Computed values

Compound & Space group & System & Theory & Remark & Result & experiment \\
\hline
Ga$_{2}$AlBN$_{4}$ & P$\bar{4}$2m & +1.5% biaxial strain in (001), no Poisson relaxation & DFT-HSE06 & - & theoretical smallest direct gap 4.068 eV & - \\
monoclinic Te2SeSO8 & Cm & under biaxial strain of +3% in the (010) plane, other dimensions fixed & DD-r2SCANH & - & theoretical smallest direct gap 5.397 eV & - \\
AlIn$_{3}$Si$_{2}$S$_{2}$ & C2 & - & GW (G₀W₀@HSE06) & - & theoretical smallest direct gap 1.808 eV & - \\
PbSiO$_{4}$ & P222$_{1}$ & - & AM05 & - & theoretical smallest direct gap 1.542 eV & - \\
anatase TiO2 & I41/amd & - & DD-r2SCANH & - & theoretical smallest direct gap 4.293 eV & smallest direct gap = 3.5 eV (anatase) \\
BaSb$_{2}$O$_{4}$ & R$\bar{3}$m & - & evGW0@r2SCAN & - & theoretical smallest direct gap 3.655 eV & - \\
monoclinic Cu$_{2}$SiS$_{3}$ & - & - & WC & - & theoretical smallest direct gap 1.176 eV & band gap = 2.56 eV (powder) \\
NaCl-type BaO & - & uniaxial [001] strain of +2.4%, laterally clamped & DFT-HSE06 & - & theoretical smallest direct gap 3.311 eV; energy relative to the unstrained cell 4.323 meV/atom; uniaxial stress, positive in tension 2.588 GPa & unstrained BaO (NaCl type, Fm-3m): smallest direct gap = 3.98 eV (single crystal, 2 K, direct gap at X point) \\
LaLuCu$_{2}$O$_{2}$Se$_{2}$ & P4mm & in the unit cell of LaLuCu$_{2}$O$_{2}$Te$_{2}$ & WC & - & theoretical smallest direct gap 0.376 eV & - \\
Fr2CuAgTiS4 & C222 & +1% uniaxial strain along [010] & Hartree-Fock & - & theoretical smallest direct gap 9.539 eV & - \\
RhNa2CsCl6 & #148 & - & MN12-SX & - & theoretical smallest direct gap 4.359 eV & - \\
Al$_{3}$GaO$_{6}$ & Pc & uniaxial strain ε = -1% along [010] & DFT-r2SCAN & - & theoretical smallest direct gap 5.370 eV & Al3GaO6 (alloy, R-3c): band gap = 7.88 eV (film, XPS energy-loss onset) \\
WSe$_{2}$ & R3m & in the unit cell of WS$_{2}$ & r2SCAN+rVV10 & - & theoretical smallest direct gap 1.876 eV & unstrained WSe2 (P63/mmc): smallest direct gap = 1.62 eV (spectroscopic ellipsometry) \\
chalcopyrite CuBS$_{2}$ & - & uniaxial [001] strain of +4.5%, laterally clamped & DD-RSH-CAM & - & theoretical smallest direct gap 3.421 eV & unstrained CuBS2 (I-42d): band gap = 3.61 eV (powder, UV-Vis diffuse reflectance) \\
BaGeAs$_{2}$O$_{8}$ & C2/m & -3% biaxial strain in (001), no Poisson relaxation & DFT-HSE06 & - & theoretical smallest direct gap 5.305 eV & - \\
TiPtSi & F$\bar{4}$3m & +1% (001) biaxial strain & DFT-HSE06 & - & theoretical smallest direct gap 2.571 eV & - \\
In$_{2}$GaAlAs$_{4}$ & P$\bar{4}$m2 & - & SCAN0 & - & theoretical smallest direct gap 1.933 eV & - \\
MgCd2S2Se & I-4m2 & +1.6% biaxial strain in the (001) plane & TASK & - & theoretical smallest direct gap 2.919 eV & - \\
Mg$_{2}$NiN$_{2}$ & C2/m & +1.5% (001) biaxial strain & DFT-HSE06 & doubtful & theoretical smallest direct gap 1.103 eV & - \\
Ga$_{3}$P$_{2}$Sb & I$\bar{4}$m2 & pressurized to 3 GPa & DFT-r2SCAN & - & theoretical smallest direct gap 0.859 eV & Ga3P2Sb (alloy, F-43m): band gap = 1.65 eV (film) \\
Al2B3N5 & R3m & - & DFT-HSE06 & - & theoretical smallest direct gap 5.153 eV & - \\
RbLiCdO$_{2}$ & C2/m & +3% biaxial strain in (001), no Poisson relaxation & r2SCANh & - & theoretical smallest direct gap 2.378 eV & - \\
ScAlN$_{2}$ & R3m & +3% (0001) biaxial strain & BEEF-vdW & - & theoretical smallest direct gap 3.163 eV & - \\
SnGe2SiO8 & Cmmm & - & evGW@r2SCAN & - & theoretical smallest direct gap 4.939 eV & - \\